DFT results

Formula & Space group & Functional & Remark & Result & experimental value \\
\hline
tetragonal LiSrN & P4$_{2}$/mmc, tetragonal & HSE & - & calculated band gap 1.15 eV & - \\
monoclinic Sc$_{3}$CuGe$_{3}$(113) surface & C2/m, monoclinic & r²SCAN & - & surface energy 1.31 J/m² & - \\
rhombohedral PbZrO$_{3}$(0001) surface & R$\bar{3}$, rhombohedral & r2SCAN+rVV10 & - & surface energy 0.18 J/m² & - \\
tetragonal BaPb$_{2}$Bi$_{2}$ & I4/mmm, tetragonal & r2SCAN+rVV10 & - & bulk modulus 38 GPa & - \\
ZnAl2Te4 & I-4 & r²SCAN & - & lattice thermal conductivity along a at 300 K by the Boltzmann equation in r2SCAN 6.00 W/(m K); lattice thermal conductivity along b at 300 K by the Boltzmann equation in r2SCAN 6.00 W/(m K); lattice thermal conductivity along c at 300 K by the Boltzmann equation in r2SCAN 6.58 W/(m K); free path beyond which half of the heat is carried at 300 K by the Boltzmann equation in r2SCAN 99.6 nm; mean lattice thermal conductivity with one isotope of each element at 300 K by the Boltzmann equation in r2SCAN 6.39 W/(m K); share of the heat-carrying phonons' scattering that is by four-phonon collisions at 300 K by the Boltzmann equation in r2SCAN 8.0 % & - \\
orthorhombic SrPd$_{3}$O$_{6}$ & Cmmm, orthorhombic & HSE & - & calculated band gap 1.03 eV & - \\
monoclinic Sr$_{4}$Nb$_{25}$O$_{40}$ & P2/m, monoclinic & r²SCAN & - & bulk modulus 186 GPa & - \\
monoclinic Ba$_{4}$GaO(10$\bar{1}$) surface & P2$_{1}$/m, monoclinic & r²SCAN & - & work function 2.26 eV & - \\
monoclinic Hf$_{5}$NbC$_{6}$ & C2/m, monoclinic & r²SCAN & - & net magnetic moment 0.00 μB per atom & - \\
CoNi3Si8 & Pm-3m & r2SCAN, quasi-harmonic to first order & - & mean linear thermal expansion at 300 K by r2SCAN 9.1 10⁻⁶/K; mean linear thermal expansion from 300 to 1000 K by r2SCAN 10.4 10⁻⁶/K; mean Grüneisen parameter at 300 K by r2SCAN 1.71; thermal pressure coefficient at 300 K by r2SCAN 4.65 MPa/K & - \\
tetragonal Ga$_{2}$SiS & I$\bar{4}$2d, tetragonal & HSE06 with spin-orbit coupling where it matters, at 300 K & - & density-of-states mass of the holes in HSE06 2.42 mₑ & - \\
AlV4S8 & F-43m & r²SCAN & - & net magnetic moment 0.38 μB per atom & - \\
monoclinic RbLiMoO$_{4}$ & Cc, monoclinic & r2SCAN+rVV10 & - & formation energy -2.32 eV per atom & - \\
monoclinic HfVO$_{4}$ & P2/c, monoclinic & r2SCAN+U & - & Debye mean of the sound speeds 4.03 km/s; highest sound speed in any direction 7.73 km/s; lowest sound speed in any direction 3.38 km/s; acoustic impedance of a polycrystal 55.0 MRayl; least lattice thermal conductivity at 300 K by Cahill's model 1.33 W/(m K) & - \\
orthorhombic Rb$_{2}$P$_{3}$ & Fmmm, orthorhombic & TASK & - & calculated excess of the least direct gap over the band gap in TASK 0.18 eV & - \\
Zn$_{2}$SiO$_{4}$-III & - & HSE & without LO-TO splitting & highest zone-center phonon frequency 1035 cm⁻¹ & - \\
orthorhombic CaTiO$_{3}$ & - & r2SCANh & - & volume 11.1 Å³ per atom & volume = 11.17 Å³/atom (298 K, diffraction) \\
clinopyroxene CaFeSi$_{2}$O$_{6}$ & - & r2SCAN+U & - & largest atomic moment 3.48 μB; magnetisation 0.00 T; lead of parallel spins over the best other order -2 meV per magnetic atom & - \\
rhombohedral Ti$_{2}$In$_{2}$N & R$\bar{3}$m, rhombohedral & r2SCAN, with independent particles & - & film's extinction coefficient k at 193 nm 2.04; film's refractive index n at 193 nm 1.19 & - \\
orthorhombic VFe$_{14}$Al & Cmmm, orthorhombic & r²SCAN & - & density 7.49 g/cm³; energy above competing phases 16 meV/atom; cohesive energy 4.67 eV/atom; states at Fermi level 0.54 per eV per atom & - \\
cubic La$_{3}$ZnO & Pm$\bar{3}$m, cubic & r2SCAN+rVV10 & - & density 6.62 g/cm³; energy above competing phases 28 meV/atom; cohesive energy 4.79 eV/atom; states at Fermi level 0.64 per eV per atom & - \\
calcite-type FeBO$_{3}$ & - & HSE & - & calculated least direct gap 3.67 eV; density 4.25 g/cm³; energy above competing phases 2 meV/atom & density = 4.28 g/cm³ (trigonal, 298 K, X-ray density) \\
B2 ZrIr(221) surface & - & r²SCAN & - & work function 3.53 eV & - \\
YCoGa3Ge & I4mm & r²SCAN & - & net magnetic moment 0.00 μB per atom & - \\
orthorhombic NbV$_{2}$B$_{4}$ & Immm, orthorhombic & r²SCAN & - & shear modulus 232 GPa; Young's modulus 549 GPa & - \\
monoclinic IrN$_{2}$ & P2$_{1}$/c, monoclinic & r²SCAN & - & shear modulus 226 GPa; Young's modulus 562 GPa & - \\
KRhAs & P4/nmm & rev-vdW-DF2 & - & volume 27.4 Å³ per atom & - \\
orthorhombic Mn$_{2}$Ir & Cmmm, orthorhombic & r2SCAN, by a search for non-collinear orders & - & net moment with spins free to turn 0.26 μB per formula unit & - \\
rhombohedral Zr$_{2}$PtAl$_{3}$ & R$\bar{3}$m, rhombohedral & r²SCAN & - & volume 17.2 Å³ per atom & - \\
orthorhombic LiLu$_{2}$Te$_{3}$ & Immm, orthorhombic & r2SCAN+rVV10 & - & spin polarisation of the current, negative for the minority spin 0.00 %; root-mean-square Fermi velocity 6.31 10⁵ m/s; lowest plasma frequency of any direction 2.93 eV; resistivity times mean free path 26.1 10⁻¹⁶ Ω m²; resistivity times mean free path, along the best axis 21.5 10⁻¹⁶ Ω m²; resistivity times mean free path, along the worst axis 34.8 10⁻¹⁶ Ω m² & - \\
tetragonal W$_{2}$B(001) surface & I4/mcm, tetragonal & r²SCAN & - & work function 5.02 eV & - \\
monoclinic Ag$_{2}$ZnSnTe$_{3}$Se & Cm, monoclinic & Boltzmann equation in r2SCAN+rVV10 & - & share of the lattice thermal conductivity that is tunnelling between modes at 300 K by the Boltzmann equation in r2SCAN 10.07 %; mean width of the phonons, as a share of their frequency, in r2SCAN with dispersion forces at 300 K 5.7 % & - \\